DFT results

| compound | space group | theory | volume [A^3/atom] | observed |
|---|---|---|---|---|
| ZrTi2H4 | Fd-3m | DFT-r2SCAN | 9.6 | - |
| AlTeBr₃Cl₄ | P-3 | r2SCAN+D4 | 31.5 | - |
| Y₃TiBi₅ | P6₃/mcm | r2SCAN+rVV10 | 27.0 | - |
| niobium oxytribromide | Imm2 | r2SCAN+D4 | 28.0 | - |
| Cs₃LaCu₂Te₄ | C2/m | r2SCAN+rVV10 | 38.2 | - |
| Na₆SnAs | P-6m2 | DFT-r2SCAN | 27.7 | - |
| Ba3Hg4Te | R-3m | DFT-r2SCAN | 35.7 | - |
| NbTeSe | P3m1 | r2SCAN+rVV10 | 24.5 | - |
| ScHfGaGe3 | Amm2 | DFT-r2SCAN | 17.9 | - |
| rubidium auride | I4₁/amd | DFT-r2SCAN | 36.7 | RbAu (Pm-3m): volume = 34.41 Å³/atom (293 K, diffraction) |
| tarbuttite (zinc hydroxyphosphate) | - | DFT-r2SCAN | 10.8 | volume = 10.82 Å³/atom (diffraction) |
| TiMo₂Ga | Fm-3m | DFT (LDA) | 14.6 | - |
| LiMgSCl | Pmn21 | DFT-r2SCAN | 21.9 | - |
| NaMgCoH₆ | F-43m | DFT-r2SCAN | 7.8 | - |
| orthorhombic copper germanium selenide | - | DFT-r2SCAN | 21.6 | Cu2GeSe3 (Cc): volume = 21.48 Å³/atom (293 K, diffraction) |
| ZnBr₃Cl | P3₁12 | r2SCAN+rVV10 | 30.9 | - |
| thallium indium disulfide | P6₃/mmc | r2SCAN+rVV10 | 23.8 | TlInS2 (R-3m): volume = 23.39 Å³/atom (diffraction) |
| NiSnS | Pca2₁ | DFT-r2SCAN | 17.0 | - |
| GeH₂·NH₃·H₂O | P2₁/c | r2SCAN+rVV10 | 9.6 | - |
| CuCoO₂ | C2/m | r2SCAN+U | 9.9 | CuCoO2 (R-3m): volume = 10.05 Å³/atom (diffraction) |
| Ra₂SbI | R-3m | r2SCAN+rVV10 | 49.2 | - |
| K2AuAs | Cmcm | r2SCAN+rVV10 | 28.6 | - |
| PbBrF | P4/nmm | HSE06+D3 | 21.6 | volume = 22.10 Å³/atom (diffraction) |
| Ti₅Sn₃S | P6₃/mcm | DFT-r2SCAN | 17.8 | - |
| tetragonal silver mercury iodide | - | r2SCAN+rVV10 | 36.3 | volume = 36.01 Å³/atom (diffraction) |
| CaLuRh₄ | F-43m | DFT-PBEsol | 16.9 | - |
| Li₃Mg₂Pd₃Ge₃ | P3m1 | DFT-r2SCAN | 15.4 | - |
| Al₂Sn₄O₇ | P-3m1 | DFT-r2SCAN | 19.0 | - |
| Cs₂ZrTe₂S | Cmc2₁ | r2SCAN+rVV10 | 40.2 | - |
| Sr₂MgSi₂ | P4/mbm | DFT-r2SCAN | 27.1 | - |
| LaTiO₃F | Pnma | DFT-r2SCAN | 13.4 | - |
| thorium nitride fluoride | P-3m1 | r2SCAN+D4 | 16.1 | - |